We ran r²SCAN on rhombohedral BaSbO$_{3}$ in No. 148 and found that its V/N is 15.3 Å³/atom. We ran r²SCAN on monoclinic Ca$_{4}$Au$_{2}$BiP (calcium gold bismuth phosphide) in No. 10 and found that its V/N is 24.8 Å³/atom. When trigonal BaTiNb$_{2}$O$_{8}$ (barium titanium niobium oxide) in No. 164 (+1.5% uniaxial strain along [11-20]) is calculated with GGA-PBEsol, the V/N is 16.8 Å³/atom. We ran GGA-PBEsol on rhombohedral La$_{2}$Al$_{2}$Se (lanthanum aluminum selenide) in No. 166 and found that its V/N is 25.8 Å³/atom. When triclinic Nb-W-Mo compound NbWMo$_{4}$ in No. 2 is calculated with PET-OMAD-S (machine-learned potential), the V/N is 15.7 Å³/atom. We ran HSEsol on BaPAs in P21/m (remark: doubtful: it relaxed to a cell whose proportions differ from the given one's by over 8%) and found that its V/N is 26.5 Å³/atom. When orthorhombic Ga$_{2}$Al$_{2}$N$_{3}$P in No. 35 (+1.5% biaxial strain in the (001) plane) is calculated with PET-MAD-S 1.6 (machine-learned potential), the V/N is 13.1 Å³/atom. When TiIrPdCu in F-43m is calculated with r²SCAN, the V/N is 14.0 Å³/atom. We ran SevenNet-l3i5+D3(BJ) (machine-learned potential) on tetragonal ordered NaBeAs$_{0.25}$P$_{0.75}$ in No. 107 (at 9 GPa) and found that its V/N is 13.9 Å³/atom. When tetragonal ZnSnSb$_{2}$ (zinc tin antimonide) in No. 115 is calculated with r²SCAN, the V/N is 31.5 Å³/atom. When orthorhombic LaPd$_{2}$As$_{2}$ (lanthanum palladium arsenide) in No. 69 is calculated with r²SCAN+rVV10, the V/N is 19.3 Å³/atom. We ran r²SCAN on rhombohedral ordered Mg$_{0.5}$Cd$_{0.5}$S$_{0.5}$Te$_{0.5}$ in No. 160 and found that its V/N is 28.8 Å³/atom. When monoclinic Mg$_{6}$SSe$_{2}$Te$_{3}$ in No. 6 (+1.2% biaxial strain in the (100) plane) is calculated with DFT-LDA, the V/N is 28.8 Å³/atom. We ran GGA-PBEsol on tetragonal ordered CdS$_{0.5}$Te$_{0.25}$Se$_{0.25}$ in No. 119 and found that its V/N is 22.2 Å³/atom. When tetragonal Na$_{3}$Hg$_{2}$In$_{3}$Te$_{8}$ (sodium mercury indium telluride) in No. 81 (at 1.5 GPa) is calculated with r²SCAN+SOC, the V/N is 35.7 Å³/atom. We ran N12 on monoclinic TaTi$_{3}$C$_{2}$ (tantalum titanium carbide) in No. 6 and found that its V/N is 12.9 Å³/atom. We ran HISS on orthorhombic ordered Sn$_{0.5}$Ge$_{0.2}$Si$_{0.3}$ in No. 44 and found that its V/N is 27.1 Å³/atom. When Zn2GeO4 in Pbam is calculated with PET-MAD-S 1.6+D3(BJ) (machine-learned potential), the V/N is 9.7 Å³/atom. In experiments on Zn2GeO4 (R-3), the volume is 13.41 Å³/atom (diffraction). We ran rSCAN on B3 ZnO (+2.4% uniaxial strain along [001]) and found that its V/N is 11.9 Å³/atom. When unstrained ZnO (P63mc) is measured, the volume is 11.80 Å³/atom (diffraction). When CuBO2 in I-42d is calculated with GGA-PBEsol, the V/N is 8.0 Å³/atom. When CaMg2Bi2 in P-3m1 is calculated with GGA-PBEsol, the V/N is 29.5 Å³/atom. Measurements on CaMg2Bi2 (P-3m1) find a volume of 29.57 Å³/atom (173 K, diffraction). We ran GGA-PBEsol on monoclinic Sc$_{2}$S$_{3}$ (scandium sulfide) in No. 12 (-2.25% uniaxial strain along [010]) and found that its V/N is 20.4 Å³/atom. We ran AM05 on monoclinic ordered Mg$_{0.5}$Cd$_{0.5}$S in No. 8 and found that its V/N is 23.9 Å³/atom. We ran GGA-PBEsol on SrCuO2 in Cmcm (-1% biaxial strain in the (010) plane) and found that its V/N is 13.8 Å³/atom. We ran DFT-LDA on Mg4ZnCd3Hg4 in P-43m and found that its V/N is 22.2 Å³/atom. We ran GGA-PBEsol on CaZn3Bi2N6 in P1 and found that its V/N is 14.6 Å³/atom. When tetragonal AgO (silver oxide) in No. 131 is calculated with r²SCAN, the V/N is 14.5 Å³/atom. Measurements on AgO (C2/c) find a volume of 13.33 Å³/atom (diffraction). We ran r²SCAN+SOC on hexagonal Sc$_{2}$GeSe in No. 194 and found that its V/N is 21.1 Å³/atom. We ran AM05 on rhombohedral ordered ScSi$_{1.5}$Ge$_{0.5}$ in No. 166 and found that its V/N is 16.1 Å³/atom. We ran GGA-PBEsol on cubic Ti-Ni-Pt-Al compound TiNiPtAl in No. 216 (at 8 GPa) and found that its V/N is 13.2 Å³/atom. When La2Zn2AsSbO2 in P4mm (+1.6% biaxial strain in the (001) plane) is calculated with GGA-PBEsol, the V/N is 19.8 Å³/atom. We ran r²SCAN on tetragonal Bi$_{2}$O$_{2}$Te in No. 139 (-0.8% biaxial strain in the (001) plane) and found that its V/N is 20.2 Å³/atom.